GGA-PBE predicts that Li2CdGeS4 (Pmn21) has a mean atomic volume of 21.8 Å3/atom. In experiments on Li2CdGeS4 (Pmn21), the volume is 21.10 Å³/atom (296 K, diffraction).
GGA-PBE gives cristobalite-like BPO4 a formation energy per atom of -2.28 eV per atom.
r²SCAN gives OsSbTe (P2_1/c) a formation energy per atom of -0.13 eV per atom.
r²SCAN predicts that CuMnVO4 (Cmcm) has a magnetic moment of 0.00 Bohr magnetons per atom.
DD-r²SCANH with spin-orbit coupling gives KLaTi2O6 (I-42m) a DD-r²SCANH direct–fundamental gap difference Eg,dir − Eg of 0.00 eV.
GGA-PBE predicts that Y2UTe6 (Immm) has a largest atomic magnetic moment of 2.57 Bohr magnetons, a magnetisation μ0M of 0.00 T, an unsigned degree of spin polarisation at EF of 0.0 % and a FM stabilisation energy against the most favourable competing order of -2 meV per magnetic atom.
r²SCAN+rVV10 predicts that Ba3P14 (C2) has a mean atomic volume of 25.9 Å3/atom. As measured, Ba3P14 (P21/c) has a volume of 24.94 Å³/atom (diffraction).
r²SCAN+U gives Mg2TiTcO6 (R3) a magnetic moment of 0.00 Bohr magnetons per atom.
r²SCAN gives LaPdAs (P6_3/mmc) a magnetic moment of 0.00 Bohr magnetons per atom.
r²SCAN+rVV10 gives TlS (P-62m) a magnetic moment of 0.00 Bohr magnetons per atom.
r²SCAN+rVV10 gives LaPt2Ge (P63/mmc) a calculated bandgap of 0.00 eV.
r²SCAN+U gives NaLiFe2O4 (P4_122) a calculated Eg (direct) of 1.95 eV.
r²SCAN gives AgAuCl4 (P2_1/c) a r2SCAN high-frequency relative permittivity of 6.70.
GGA-PBE gives Gd3BO6 (Cmc21) a formation energy per atom of -3.18 eV per atom.
r²SCAN+rVV10 predicts that LaBi2O4I (P4mm) has a volumetric mass density of 7.88 g/cm3, an energy relative to the most stable decomposition products of 134 meV atom⁻¹ and a cohesive energy per atom of 4.75 eV per atom.
r²SCAN+rVV10 predicts that orthorhombic CaBr2 has a volumetric mass density of 3.45 g/cm3, an energy relative to the most stable decomposition products of 6 meV atom⁻¹ and a cohesive energy per atom of 4.02 eV per atom. Experiment gives it a density of 3.353 g/cm³ (orthorhombic, 298 K) and a cohesive energy of 259.9 kcal/mol.
r²SCAN+U gives NiFe4Ti3O12 (P1) a volumetric mass density of 4.95 g/cm3.
r²SCAN+rVV10 predicts that Li2Mg(CO3)2 (P-1) has a mean atomic volume of 9.2 Å3/atom.
r²SCAN gives Li2O2·2H2O (Immm) a mean atomic volume of 10.1 Å3/atom.
r²SCAN+U predicts that calcium ferrite-type LiFeTiO4 has a largest atomic magnetic moment of 4.00 Bohr magnetons, a magnetisation μ0M of 0.00 T and a FM stabilisation energy against the most favourable competing order of -1 meV per magnetic atom. In the lab, LiFeTiO4 (spinel, Fd-3m) shows a saturation moment per atom of 0.011 μB (not the sample quenched from 1000 C).
r²SCAN+U predicts that Ca2CoFeO6 (P21/c) has a formation energy per atom of -2.06 eV per atom.
r²SCAN predicts that HgCo(SeCN)4 (I-4) has a mean atomic volume of 22.1 Å3/atom. In experiments on HgCo(SeCN)4 (I-4), the volume is 21.00 Å³/atom (213 K, diffraction).
r²SCAN+U gives NaNbO3 (P4mm) a volumetric mass density of 4.36 g/cm3. As measured, NaNbO3 (lueshite, Pbcm) has a density of 4.575 g/cm³ (X-ray density).
r²SCAN predicts that CsLaNb2O7 (P4/mmm) has a magnetic moment of 0.00 Bohr magnetons per atom.